First-principles data

SrV2O5 (space group Pmmn); r2SCAN; highest magnetic moment on any atom 0.69 μ_B; magnetization 0.00 T; lowest energy among non-FM spin configurations, referenced to FM -21 meV per magnetic atom
Li18PdTa17O36 (space group P3m1); r2SCAN; highest magnetic moment on any atom 0.08 μ_B
MnCoP2 (space group Pmn21); r2SCAN; highest magnetic moment on any atom 1.67 μ_B; magnetization 0.00 T; unsigned degree of spin polarisation at EF 0.00 %; lowest energy among non-FM spin configurations, referenced to FM -24 meV per magnetic atom
Mn7Sb10O18Cl8 (space group P-1); r2SCAN+U+rVV10; highest magnetic moment on any atom 4.22 μ_B; magnetization 0.00 T; lowest energy among non-FM spin configurations, referenced to FM -5 meV per magnetic atom
LuMoO4 (space group P2/c); r2SCAN; highest magnetic moment on any atom 0.45 μ_B; magnetization 0.00 T; lowest energy among non-FM spin configurations, referenced to FM -10 meV per magnetic atom
GdAsTe (space group Pnma); r2SCAN; highest magnetic moment on any atom 7.05 μ_B; magnetization 0.00 T; lowest energy among non-FM spin configurations, referenced to FM -6 meV per magnetic atom
Ho4In3 (space group I4/mmm); r2SCAN+rVV10 (remark: 4f moments left out); highest magnetic moment on any atom 0.29 μ_B; magnetization 0.09 T; unsigned degree of spin polarisation at EF 15 %; lowest energy among non-FM spin configurations, referenced to FM 5 meV per magnetic atom
Ba4InO (space group Cmcm); rev-vdW-DF2 (remark: the magnetic order is undecided); highest magnetic moment on any atom 0.05 μ_B; magnetization 0.06 T; unsigned degree of spin polarisation at EF 28 %
Sc2Mn3Si (space group P63/mmc); r2SCAN; highest magnetic moment on any atom 3.20 μ_B; magnetization 0.34 T; unsigned degree of spin polarisation at EF 8 %; lowest energy among non-FM spin configurations, referenced to FM -71 meV per magnetic atom
LTO La2NiO4; r2SCAN; highest magnetic moment on any atom 1.52 μ_B; magnetization 0.00 T; lowest energy among non-FM spin configurations, referenced to FM -186 meV per magnetic atom; vs measured: ordered moment 1.7 μB (for Ni, roughly, by neutron diffraction)
GdCuZn2 (space group Cmcm); r2SCAN+rVV10; highest magnetic moment on any atom 7.12 μ_B; magnetization 1.28 T; unsigned degree of spin polarisation at EF 17 %; lowest energy among non-FM spin configurations, referenced to FM 23 meV per magnetic atom
MnCo2Ga4 (space group P4/mmm); r2SCAN (remark: the magnetic order is undecided); highest magnetic moment on any atom 3.10 μ_B; magnetization 0.00 T; unsigned degree of spin polarisation at EF 0.00 %; lowest energy among non-FM spin configurations, referenced to FM -2 meV per magnetic atom
Ta5N6 (space group P63/mcm); r2SCAN (remark: the magnetic order is undecided); highest magnetic moment on any atom 0.10 μ_B; magnetization 0.06 T; unsigned degree of spin polarisation at EF 38 %; lowest energy among non-FM spin configurations, referenced to FM 1 meV per magnetic atom
Mg2Ni2Ta2O9 (space group P-3c1); r2SCAN+U; highest magnetic moment on any atom 1.71 μ_B; magnetization 0.00 T; lowest energy among non-FM spin configurations, referenced to FM -3 meV per magnetic atom
zb-CrAs; r2SCAN; highest magnetic moment on any atom 3.07 μ_B; magnetization 0.78 T; unsigned degree of spin polarisation at EF 100 %; lowest energy among non-FM spin configurations, referenced to FM 258.5 meV per magnetic atom; vs measured: saturation magnetisation 0.704 T (zincblende); CrAs (phase not stated): ordered moment 1.7 μB (for Cr, helimagnetic, ambient pressure, neutron diffraction)
Y8Sc23TiO48 (space group P2); r2SCAN (remark: the magnetic order is undecided); highest magnetic moment on any atom 0.65 μ_B; magnetization 0.01 T; lowest energy among non-FM spin configurations, referenced to FM 0.0 meV per magnetic atom
Y24Cu7RuO48 (space group P1); r2SCAN+U (remark: the magnetic order is undecided); highest magnetic moment on any atom 1.98 μ_B; magnetization 0.06 T; lowest energy among non-FM spin configurations, referenced to FM 0.0 meV per magnetic atom
TaVO4 (space group I41md); r2SCAN+rVV10; highest magnetic moment on any atom 1.50 μ_B; magnetization 0.35 T; lowest energy among non-FM spin configurations, referenced to FM 10 meV per magnetic atom
TaMoSe2S2 (space group P-6m2); r2SCAN+D4 (remark: the magnetic order is undecided); highest magnetic moment on any atom 0.30 μ_B; magnetization 0.06 T; unsigned degree of spin polarisation at EF 51 %; lowest energy among non-FM spin configurations, referenced to FM 0.0 meV per magnetic atom
MnGe15Te8Se8 (space group P1); r2SCAN; highest magnetic moment on any atom 4.34 μ_B; magnetization 0.00 T; lowest energy among non-FM spin configurations, referenced to FM -2 meV per magnetic atom
GdMnTeO6 (space group C2/c); r2SCAN; highest magnetic moment on any atom 6.86 μ_B; magnetization 0.00 T; lowest energy among non-FM spin configurations, referenced to FM -1 meV per magnetic atom
olivine-type NaGdGeO4; PBE0 (remark: the magnetic order is undecided); highest magnetic moment on any atom 6.86 μ_B; magnetization 0.00 T; lowest energy among non-FM spin configurations, referenced to FM 0.0 meV per magnetic atom; vs measured: saturation moment per atom 1.01 μB (polycrystal, in a saturating field, 0.4 K, saturation magnetisation in fields up to 7 T)
Sc5ZrCo4 (space group P4/mmm); r2SCAN; highest magnetic moment on any atom 1.23 μ_B; magnetization 0.00 T; unsigned degree of spin polarisation at EF 0.00 %; lowest energy among non-FM spin configurations, referenced to FM -5 meV per magnetic atom
Ti2V4O9 (space group P-3c1); r2SCAN+rVV10; highest magnetic moment on any atom 1.65 μ_B; magnetization 0.00 T; lowest energy among non-FM spin configurations, referenced to FM -117 meV per magnetic atom
HfAg (space group Cmcm); r2SCAN (remark: the magnetic order is undecided); highest magnetic moment on any atom 0.26 μ_B; magnetization 0.00 T; unsigned degree of spin polarisation at EF 0.00 %
Ni15ZnGe4 (space group P4/mmm); r2SCAN (remark: the magnetic order is undecided); highest magnetic moment on any atom 0.53 μ_B; magnetization 0.14 T; unsigned degree of spin polarisation at EF 66 %; lowest energy among non-FM spin configurations, referenced to FM 1 meV per magnetic atom
AgV2Se4 (space group P3m1); r2SCAN+rVV10; highest magnetic moment on any atom 1.18 μ_B; magnetization 0.00 T; unsigned degree of spin polarisation at EF 0.00 %; lowest energy among non-FM spin configurations, referenced to FM -80 meV per magnetic atom
Ca4CoO6 (space group R-3c); r2SCAN+U; highest magnetic moment on any atom 1.06 μ_B; magnetization 0.00 T; lowest energy among non-FM spin configurations, referenced to FM -1 meV per magnetic atom
SnV2O6 (space group P-31m); r2SCAN+rVV10; highest magnetic moment on any atom 0.76 μ_B; magnetization 0.25 T; lowest energy among non-FM spin configurations, referenced to FM 19 meV per magnetic atom
Ti2Zn3 (space group P4/m); r2SCAN; highest magnetic moment on any atom 0.75 μ_B; magnetization 0.00 T; unsigned degree of spin polarisation at EF 0.00 %; lowest energy among non-FM spin configurations, referenced to FM -8 meV per magnetic atom
Y6Bi17MoO36 (space group P1); r2SCAN (remark: the magnetic order is undecided); highest magnetic moment on any atom 1.62 μ_B; magnetization 0.03 T; lowest energy among non-FM spin configurations, referenced to FM 0.0 meV per magnetic atom
KYMnWO6 (space group P21); r2SCAN; highest magnetic moment on any atom 4.05 μ_B; magnetization 0.00 T; lowest energy among non-FM spin configurations, referenced to FM -9 meV per magnetic atom